Computed values

formula & space group & case & measured & method & remark & result \\
\hline
CuFe$_{4}$Hf$_{5}$ & P4/mmm, no. 123 & - & - & DFT-HSE06 & - & mean density of states in a window of roughly ±0.2 eV centred on E$_{F}$ 0.266 states/eV per atom \\
silicon(IV) selenide (SiSe$_{2}$) & Ibam, no. 72 & at 2 GPa & SiSe2 (phase not stated) at ambient pressure: band gap = 2.4 eV & r2SCAN+D3(BJ) & - & calculated VBM–CBM gap 1.74 eV \\
CaCo$_{2}$In$_{8}$Sr & Pmm2, no. 25 & - & - & PET-OMat-S (machine-learned potential) & - & compression modulus 53 GPa \\
diarsenic triselenide (As$_{2}$Se$_{3}$) & C2/m, no. 12 & at 1.5 GPa & - & r2SCAN+D3(BJ) & - & reciprocal of the direction-averaged inverse hole effective mass 0.301 m₀ \\
YZn2Al & P63/mmc & on the lattice of YPd2Al & - & DFT-HSE06 & - & compression modulus 80 GPa \\
Ge$_{2}$Hf$_{3}$SiZr$_{3}$ & P$\bar{6}$2m, no. 189 & - & - & DFT-HSE06 & - & calculated VBM–CBM gap 0.00 eV \\
AuCuGaAl & F-43m & - & - & HSEsol+SOC & - & mean atomic volume 14.7 A^3/atom \\
B$_{2}$CrFe & Cmcm, no. 63 & - & - & PET-OMat-S (machine-learned potential) & - & compression modulus 239 GPa \\
MoReS$_{4}$ & P$\bar{6}$m2, no. 187 & - & - & vdW-DF-cx & - & net magnetization 0.06 μB per atom \\
AgBr$_{2}$CsI & I4/mmm, no. 139 & - & - & DFT-HSE06 & - & calculated VBM–CBM gap 0.00 eV \\
cobalt distannide (CoSn$_{2}$) & I4/mcm, no. 140 & under uniaxial strain of -2.25% in the [001] direction & - & DFT-r2SCAN & - & mean strain normal to the load axis 0.509 % \\
Al$_{2}$FeMn & P4/mmm, no. 123 & - & - & DFT-r2SCAN & doubtful: it relaxed to a cell whose proportions differ from the given one's by over 8% & E$_{form}$ -0.23 eV atom⁻¹ \\
indium(II) selenide (InSe) & I4/mmm, no. 139 & -0.5% isotropic strain within the (001) plane & - & OFR2 & - & mean density of states in a window of roughly ±0.2 eV centred on E$_{F}$ 0.124 states/eV per atom; ΔE vs. the undeformed cell 0.570 meV/atom; average in-plane stress (tensile positive) -0.604 GPa \\
C$_{13}$SiSn$_{2}$ & P3m1, no. 156 & - & - & DFT-PBEsol & - & E$_{form}$ 0.88 eV atom⁻¹ \\
Al$_{2}$CuIr$_{4}$Mn & P4/mmm, no. 123 & - & - & GAM & doubtful & net magnetization 0.00 μB per atom \\
BeCd$_{3}$S$_{2}$Te$_{2}$ & Pmm2, no. 25 & - & - & LMBJ & doubtful & reciprocal of the direction-averaged inverse hole effective mass 0.418 m₀ \\
Cr4Al3 & I4/mmm & +0.8% biaxial strain in the (001) plane & - & MACE-MPA-0 (machine-learned potential) & - & mean atomic volume 13.1 A^3/atom \\
PbPt$_{10}$Si & Pmmm, no. 47 & - & - & DFT-PBEsol & without LO-TO splitting & highest optical phonon frequency at Γ 217 cm^-1 \\
Ta2GaC MAX phase & P63/mmc & - & - & MS2 & - & calculated VBM–CBM gap 0.00 eV \\
Se$_{4}$V$_{2}$Zn & C2/m, no. 12 & - & - & DFT-PBEsol & - & mean density of states in a window of roughly ±0.2 eV centred on E$_{F}$ 0.505 states/eV per atom \\
AsGa$_{5}$N$_{7}$Sb$_{3}$ & P3m1, no. 156 & - & - & DFT-r2SCAN & doubtful: it includes the strain energy of another functional's geometry & E$_{form}$ 0.07 eV atom⁻¹ \\
BaGaLiPd & R3m, no. 160 & - & - & DFT-r2SCAN & - & mean atomic volume 24.6 A^3/atom \\
AgIn$_{2}$Zn & R$\bar{3}$m, no. 166 & - & - & r2SCAN+rVV10+SOC & - & mean density of states in a window of roughly ±0.2 eV centred on E$_{F}$ 0.303 states/eV per atom \\
zirconium(IV) molybdate (ZrMo$_{2}$O$_{8}$) & P$\bar{3}$m1, no. 164 & - & ZrMo2O8 (C2/c): volume = 13.00 Å³/atom (diffraction) & r2SCAN+D3(BJ) & - & mean atomic volume 15.6 A^3/atom \\